Simulation summary

As measured, unstrained SiC (24-layer polytype, R3m) has a volume of 10.37 Å³/atom (diffraction). According to MEAM (force field), 24R-SiC (R3m) (-2.4% biaxial strain in the (0001) plane) has a volume per atom of 10.0 Å³/atom. According to PET-OMat-S (machine-learned potential), CaCoF4 (Cmmm) has a volume per atom of 14.2 Å³/atom.